Computed values

r²SCAN gives Ba$_4$In$_2$O (I4$_1$/amd) a DOS within ~0.4 eV of E$_F$ of 0.266 states/eV per atom. HSEsol predicts that Ni substituting for Cu in Ag2CuAl2 (R3m) (1 in 7) has a DOS within ~0.4 eV of E$_F$ of 0.261 states/eV per atom. GGA-PBEsol predicts that Ba$_3$Fe$_2$O$_9$Ru (P$\bar{3}$m1) has an atomic volume of 12.2 Å³/atom. HSE predicts that CNTi$_2$W$_2$ (I$\bar{4}$m2) (remark: doubtful: it includes the strain energy of another functional's geometry) has a heat of formation of -0.58 eV atom⁻¹. GGA-PBEsol predicts that the (11-20) surface of TaMoSi2C4 (P3m1) (4.7 Å film) has a DOS within ~0.2 eV of E$_F$ of 0.278 states/eV per atom. PET-OMAD-S (machine-learned potential) gives La$_2$Rh$_2$Zn(001) surface (C2/c) (7.7-Å-thick slab) a surface energy γ of 1.34 J/m2. HSE gives a neutral H interstitial in Pt7Cu5 (Pmm2) (36-atom cell) a DOS within ~0.4 eV of E$_F$ of 0.445 states/eV per atom. In the lab, FeAl (Pm-3m) shows an ordered moment of 0 μB (for Fe). HSE predicts that FeAl (Pm-3m) has a DOS within ~0.4 eV of E$_F$ of 0.751 states/eV per atom, a spin polarization ratio near the Fermi energy of -83.31 % and a maximum local spin moment of 0.984 μ_B. HSEsol predicts that a (0001) film of Gd2O3 (about 12 Å thick, with Se for the outermost O) has a maximum local spin moment of 6.882 μ_B. r2SCAN+D3(BJ) predicts that GaIn$_2$P$_2$Sb(010) surface (Imm2) (6.3-Å-thick slab) has an ionisation energy of 4.63 eV. HSE06+D3(BJ) predicts that AtBr$_2$Cl (Cmc2$_1$) has a hole conductivity effective mass (directional harmonic mean) of 1.306 m0, a polycrystalline shear modulus in the Voigt-Reuss-Hill approximation of 5.56 GPa, a Young's modulus (Voigt–Reuss–Hill average) of 14.73 GPa, a largest normal-mode wavenumber at the simulation cell's Brillouin-zone center of 301.7 cm⁻¹, a mixing energy relative to AtCl$_3$ and AtBr$_3$ in the Cmc21 structure of -6.974 meV atom⁻¹ and a Hill-averaged Poisson ratio of 0.324. LAK predicts that a neutral Ti-on-W antisite in TiW2 (Fd-3m) (24-atom cell, Ti-rich) (remark: doubtful: it includes the strain energy of another functional's geometry) has a formation enthalpy of 0.26 eV. HSE gives a (10-10) slab of InAgPd2Sc4 (R-3m) (4.1 Å thick film) a calculated bandgap of 0.00 eV. DFT-LDA gives a neutral K-on-Cs antisite in Cs2KCdF6 (C2/m) (30-atom cell, from the pure elements) (remark: doubtful: it includes the strain energy of another functional's geometry) a formation enthalpy of 0.50 eV. optB88-vdW predicts that AlGa$_4$N$_2$P$_3$(11$\bar{2}$0) surface (R3m) (7.2-Å-thick slab) (remark: doubtful: it includes the strain energy of another functional's geometry) has a surface energy γ of 0.67 J/m2. r2SCAN+D3(BJ) gives Zr2Pt2S6TeSe (Cm) a heat of formation of -1.14 eV atom⁻¹. GAM gives Cu$_2$GeTe$_3$(010) surface (Imm2) (6.3-Å-thick slab) a calculated bandgap of 0.00 eV. As measured, GdInO3 (P63cm) has a volume of 14.27 Å³/atom (273 K, diffraction). SevenNet-0+D3(BJ) (machine-learned potential) predicts that perovskite GdInO$_3$ has an atomic volume of 13.4 Å³/atom. r2SCAN+SOC gives a neutral vacancy on the Ti sublattice (13-fold site) in Ge$_2$PtTi$_6$ (P$\bar{6}$2m) (27-atom simulation cell) a DOS within ~0.4 eV of E$_F$ of 1.040 states/eV per atom. N12 predicts that a neutral Hg vacancy (site 2 of 2) in CdHg2Zn3Te6 (Cm) (36-atom cell) has a calculated widest DOS gap near the Fermi level E$_F$ of 0.469 eV and a calculated E$_{gap}$ (HOMO-LUMO) of 0.000 eV. r²SCAN predicts that Ba$_2$F$_2$Fe$_2$OSe$_2$ (I4/mmm) has a DOS within ~0.2 eV of E$_F$ of 0.235 states/eV per atom, a spin polarization ratio near the Fermi energy of -99.98 % and a maximum local spin moment of 3.468 μ_B. GGA-PBEsol gives Cu incorporated on the Cd sublattice (next to 4 Se) in Cd$_2$Mg$_2$Se$_3$Te (Cm) (substitution level 1/8) (remark: doubtful: it relaxed to a cell whose proportions differ from the given one's by over 8%) a total magnetization of the cell of 0.308 μ_B and a maximum local spin moment of 0.098 μ_B. PET-OMat-S (machine-learned potential) predicts that a neutral vacancy on the Ir sublattice (site 2 of 4) in Ir$_9$NiV$_2$ (P4/mmm) (48-atom supercell, elemental reference states) has a formation enthalpy of 2.82 eV. HISS gives AgFO(010) surface (C2/m) (4.8-Å-thick slab) (remark: doubtful: the cells may be in different spin or electronic states, so their differences needn't come from the stated change) an ionisation energy of 6.87 eV. optB88-vdW gives a (11-20) film of Pd2AsTe (about 8 Å thick, with S for the outermost Te) an electron work function of 5.21 eV. r2SCAN+rVV10 gives Ru incorporated on the Fe sublattice (site 3 of 5) in Co$_3$Fe$_5$Pt$_8$ (Pm) (substitution level 1/10) (remark: doubtful: it includes the strain energy of another functional's geometry) a substitution energy of 0.98 eV. PET-MAD-S 1.6 (machine-learned potential) gives HfN$_6$W$_3$Zr$_2$ (P3) a heat of formation of -1.08 eV atom⁻¹. vdW-DF2 predicts that a neutral vacancy on the Pt sublattice (5-fold site) in Al$_4$MnPt$_3$Y$_2$ (P$\bar{4}$m2) (30-atom supercell, elemental reference states) (remark: doubtful: it includes the strain energy of another functional's geometry) has a formation enthalpy of 2.91 eV. EV93 gives Ag$_2$O$_6$TeZn$_2$ (C2/m) a hole conductivity effective mass (directional harmonic mean) of 1.695 m0 and a median photon energy of the optical transitions of 7.541 eV. PET-OMAD-S (machine-learned potential) predicts that the (100) surface of Ta2Al3 (Fdd2) (9.1 Å film) has a surface energy γ of 1.95 J/m2. r²SCAN predicts that Yb incorporated on the Si sublattice (site 2 of 2) in moganite (O$_2$Si) (substitution level 1/12) has a substitution energy of 3.36 eV. HSE gives a neutral Ca vacancy in Ca3GeN3 (R-3) (28-atom cell) an average nearest-neighbor outward relaxation at the defect site of 0.204 angstrom and a largest displacement of a host atom of 0.551 angstrom.